| formula | symmetry | case | theory | result | experiment |
|---|---|---|---|---|---|
| ScPdSb | No. 44 | +0.75% biaxial strain in the (110) plane, indexed on the ordered cell | DFT-PBE | computed largest E_g near the Fermi energy 0.272 eV; computed energy separation between the highest filled and lowest empty states 0.272 eV | unstrained ScPdSb (F-43m): band gap 0.23 eV |
| PbFCl | Pmmn | under -2% of biaxial strain in the (100) plane | HSE06@PBE | computed largest E_g near the Fermi energy 4.450 eV; computed energy separation between the highest filled and lowest empty states 4.450 eV | unstrained PbFCl (P4/nmm): band gap 5.2 eV (single crystal, reflection spectroscopy) |
| Bi₂OSe₂ | - | freestanding sheet | HSE06@PBE | computed largest E_g near the Fermi energy 1.520 eV; computed energy separation between the highest filled and lowest empty states 1.520 eV | - |
| SnSi7C8 | Pm | neutral Si vacancy (site 4 of 7), 32-atom cell | GFN1-xTB (tight binding) | computed largest E_g near the Fermi energy 2.000 eV; computed energy separation between the highest filled and lowest empty states 0.037 eV | - |
| In₄Ga₄SSe₇ | No. 6 | - | r²SCAN+rVV10 | computed largest E_g near the Fermi energy 0.821 eV; computed energy separation between the highest filled and lowest empty states 0.821 eV | - |
| MgZn₂O₃ | No. 146 | copper atom occupying a zinc lattice site (Cu_{Zn}) (site 2 of 2), substitution level 1/8 | DFT-r2SCAN | computed largest E_g near the Fermi energy 0.797 eV; computed energy separation between the highest filled and lowest empty states 0.509 eV | MgZn2O3 (alloy, P63mc): band gap 3.99 eV (film, optical transmission) |
| skippenite (Bi₂Se₂Te) | - | neutral interstitial lithium atom (Liᵢ), 35 atoms/cell | r²SCAN+D3(BJ) | computed largest E_g near the Fermi energy 1.037 eV; computed energy separation between the highest filled and lowest empty states 0.000 eV | undoped Bi2Se2Te (alloy, R-3m): band gap 0.25 eV (ARPES at 10-80 K) |
| orthorhombic Cu₂CdGeS₄ | - | bromine atom occupying a sulfur lattice site (Br_{S}) (site 2 of 3), doped with 6.25% bromine | DFT-PBE | computed largest E_g near the Fermi energy 0.371 eV; computed energy separation between the highest filled and lowest empty states 0.000 eV | undoped Cu2CdGeS4 (orthorhombic wurtzite-like, Pmn21): band gap 2.05 eV (quoted from earlier experiment) |
| Mg₂SSe | No. 156 | - | DFT-PBE | computed largest E_g near the Fermi energy 2.664 eV; computed energy separation between the highest filled and lowest empty states 2.664 eV | - |
| RbH | No. 139 | neutral hydrogen interstitial (Hᵢ), 32-atom simulation cell, -2% equibiaxial strain parallel to (001) | DFT-HSE06 | computed largest E_g near the Fermi energy 2.201 eV; computed energy separation between the highest filled and lowest empty states 1.095 eV; largest atomic spin magnetic moment 0.032 μ_B | undoped RbH (Fm-3m): band gap 4.91 eV (powder, optical transmission) |
| hexagonal Y₂O₃ | No. 164 | - | DFT-PBEsol | computed largest E_g near the Fermi energy 4.143 eV; computed energy separation between the highest filled and lowest empty states 4.143 eV | Y2O3 (cubic, Ia-3): band gap 5.6 eV |
| Ge₃Si | No. 12 | tin atom occupying a silicon lattice site (Sn_{Si}), substitution level 1/12 | DFT-PBE | computed largest E_g near the Fermi energy 0.287 eV; computed energy separation between the highest filled and lowest empty states 0.287 eV | - |
| Cd₃Zn₃Se₂Te₄ | No. 156 | neutral tellurium interstitial (Teᵢ), 36 atoms/cell | HSE06@PBE | computed largest E_g near the Fermi energy 1.241 eV; computed energy separation between the highest filled and lowest empty states 1.241 eV | - |
| In2Ga2P3As | R3m | neutral As-on-P antisite (next to 4 Ga), 32-atom cell | DFT-PBEsol | computed largest E_g near the Fermi energy 0.207 eV; computed energy separation between the highest filled and lowest empty states 0.207 eV | - |
| Ge₂Si₃ | No. 8 | - | LAK | computed largest E_g near the Fermi energy 1.096 eV; computed energy separation between the highest filled and lowest empty states 1.096 eV | - |
| Mg₆S₄SeTe | No. 156 | phosphorus atom occupying a sulfur lattice site (P_{S}) (site 2 of 4), substitution level 1/16 | DFT-HSE06 | computed largest E_g near the Fermi energy 2.322 eV; computed energy separation between the highest filled and lowest empty states 0.000 eV | - |